DFT results

formula & space group & case & theory & remark & result & measured \\
\hline
(010)-oriented Rb5H3Cl2 surface & C2/m & 4.3 Å thick & r²SCAN+D4 & doubtful: the cells may differ in a second way, such as a distortion that only some of them made, so their differences needn't come from the stated change & ionization potential 3.87 eV & - \\
(001)-oriented TiAl2PbO6 surface & C2/c & 8.3 Å thick & DFT-r2SCAN & - & surface energy 1.08 J/m2 & - \\
In3MoZr4 & P4/mmm & neutral Zr monovacancy (VZr) (12-fold site), 32-atom supercell, elemental reference states & PET-MAD-S 1.6 (machine-learned potential) & - & formation energy 1.14 eV & - \\
(100)-oriented Ag2NaCl3 surface & I4/mmm & 5.8 Å thick & DFT-HSE06 & - & calculated band gap 2.96 eV & - \\
Ca4MgAg & P4/mmm & Au substituting for Ag, 1 in 4 & DFT (LDA) & - & density of states within about 0.4 eV of the Fermi level 0.919 states/eV per atom & - \\
ordered In0.5Ga0.5S0.5Se0.5 & Cm & two-dimensional structure, 1 ML & HSE06@PBE & - & calculated band gap 2.51 eV & - \\
Pt3SnS4Se4 & Cm & - & rVV10 & - & mean spacing of the layers 5.543 Å & - \\
stannite-type copper cadmium tin selenide & - & - & WC & - & calculated widest gap near the Fermi level 0.526 eV; calculated gap between filled and empty levels 0.000 eV & band gap = 0.89 eV \\
TaCl3Br & Immm & neutral Br monovacancy (VBr), supercell size: 30 atoms & r²SCAN+D3(BJ) & - & net spin moment of the cell 1 μB; largest spin moment on one atom 0.194 μB & - \\
cubic perovskite strontium ferrate(IV) & - & Fe-site Cu (CuFe), site fraction 1/8 & DFT-PBEsol & doubtful & spin polarisation near the Fermi level -22.11 % & - \\
HfTi3Ga2 & Pmc21 & neutral Ga vacancy (next to 1 Hf and 8 Ti), 24-atom cell, from the pure elements & DFT-r2SCAN & - & formation energy 2.80 eV & - \\
TiZrHfSe6 & P312 & - & r²SCAN+D3(BJ) & - & calculated band gap 0.32 eV & - \\
(001)-oriented CuZrGe surface & Pnma & 14.6 Å thick & HISS & - & work function 3.31 eV & - \\
MgScTi4Ni6 & I4/mmm & - & DFT-PBEsol & - & formation energy -0.38 eV/atom & - \\
BaBOF3 & P21/c & B-site Si (SiB), site fraction 1/8 & DFT-HSE06 & - & calculated widest gap near the Fermi level 3.889 eV; calculated gap between filled and empty levels 2.685 eV; net spin moment of the cell 1 μB; largest spin moment on one atom 0.114 μB & - \\
(11-20)-oriented CoIrSrO6 surface & P312 & 5.1 Å thick & DFT-r2SCAN & doubtful & electron affinity 5.46 eV & - \\
(100)-oriented SnIn2ZnSb4 surface & I-42m & 16.0 Å thick & DFT-r2SCAN & - & surface energy 0.70 J/m2 & - \\
ReMo3S4Se4 & Pmm2 & neutral Se monovacancy (VSe) (next to 1 Mo and 2 Re), 24-atom supercell, elemental reference states & HSE06+D3(BJ) & doubtful: it includes the strain energy of another functional's geometry & formation energy 2.22 eV & - \\
PbRb4Br6 & R-3c & Pb-site Ga (GaPb), site fraction 1/4 & PBE0 & - & calculated widest gap near the Fermi level 2.236 eV; calculated gap between filled and empty levels 1.749 eV; net spin moment of the cell 1 μB; largest spin moment on one atom 0.388 μB & - \\
(001)-oriented Re4YSi2 surface & P42/mnm & 8.2 Å thick & DFT-r2SCAN & - & mean distance to the nearest neighbour 2.501 Å; distance between the film's outermost nuclei 6.321 Å; shortest distance between two atoms 2.367 Å & - \\
AlGa2Y6 & P-62m & neutral Al-on-Y antisite (AlY) (11-fold site), 27-atom supercell, elemental reference states & DFT-r2SCAN & - & formation energy 0.65 eV & - \\
InAgMgSeS2 & Cm & - & PET-OMat-S (machine-learned potential) & - & volume 25.7 Å³/atom & - \\
MnCs3I5 & I4/mcm & neutral I interstitial (I(i)), supercell size: 36 atoms & DFT-r2SCAN & - & net spin moment of the cell 19 μB; largest spin moment on one atom 4.513 μB & - \\
Pb4S3Se & Pmmn & (001) surface, 16.8 Å film & DFT-HSE06 & - & calculated smallest direct gap 1.479 eV & - \\